ZrNbRh6 (P63/mmc, #194), neutral niobium vacancy, 48-atom cell, μ_i = μ_i(pure element) | r²SCAN | defect formation enthalpy ΔH_f: 5.27 eV
Nb3S (C2, #5), zirconium substituting for niobium (4-fold site), 1-in-24 replacement | r2SCAN+SOC | N(E) within ~0.4 eV of E_F: 0.608 states/eV per atom
Hf4TaN4 (001) surface (I4/m, #87), film thickness 4.5 Å | GGA-PBEsol | calculated VBM–CBM gap: 0.00 eV
CsLiSeO4 (F-43m, #216) | GGA-PBEsol | calculated VBM–CBM gap: 4.13 eV
Ti5VC3 (Cmmm), Hf substituting for V, 1 in 4 | HSE | N(E) within ~0.4 eV of E_F: 0.428 states/eV per atom
tetragonal spinel GeCu2O4, selenium substituting for oxygen, 1-in-16 replacement | GGA-PBEsol (remark: doubtful: it relaxed to a cell whose proportions differ from the given one's by over 8%) | total spin magnetic moment of the cell: 0.162 μB | largest single-site spin moment (m_max): 0.538 μB
γ-CuI (F-43m, #216) | WC | volume per atom: 26.7 Å³ per atom [lab value: volume 29.08 Å³/atom (diffraction)]
TiFePt2 (100) surface (I4/mmm, #139), film thickness 5.8 Å | r²SCAN (remark: doubtful) | magnetic moment per atom: 0.51 μB per atom
Y6Rh5Ga (C2/m), neutral Ga-on-Rh antisite (site 3 of 3), 24-atom cell, from the pure elements | r2SCAN+D3(BJ) (remark: doubtful: it includes the strain energy of another functional's geometry) | defect formation enthalpy ΔH_f: 0.38 eV
Cu2CrS4, Au substituting for Cu in a sheet, 1 in 8 | HSE | electron affinity: 4.72 eV
Au6Cu5 (001) surface (Immm, #71), film thickness 17.8 Å | r²SCAN | mean nearest-neighbor separation: 2.624 Å | extent of the slab's atomic coordinates along the surface normal: 16.50 Å | min. internuclear distance: 2.582 Å
Rb2UO4 (I4/mmm, #139), neutral rubidium vacancy, cell size N_atoms = 35 | HSE | calculated largest gap near E_F: 3.357 eV | calculated HOMO-LUMO energy gap ΔE_HL: 0.175 eV | total spin magnetic moment of the cell: 1 μB | largest single-site spin moment (m_max): 0.106 μB
U2ReAl3 (P63/mmc, #194) | mBEEF (remark: doubtful) | E_f: -0.08 eV per atom
VGe2 (P6222, #180) | GGA-PBEsol | N(E) within ~0.4 eV of E_F: 0.524 states/eV per atom | shear modulus (VRH average): 113.9 GPa | isotropic Young's modulus in the Voigt–Reuss–Hill (VRH) scheme: 272.7 GPa | elastic stiffness coefficient c11: 286.0 GPa | elastic stiffness coefficient c12: 66.15 GPa | elastic stiffness coefficient c13: 71.41 GPa
Hf4AuZnC2 (P-6m2, #187) | r²SCAN | N(E) within ~0.4 eV of E_F: 0.546 states/eV per atom
Ti2VC2 (001) surface (C2/m, #12), film thickness 22.1 Å | GGA-PBEsol | surface formation energy: 2.74 J/m^2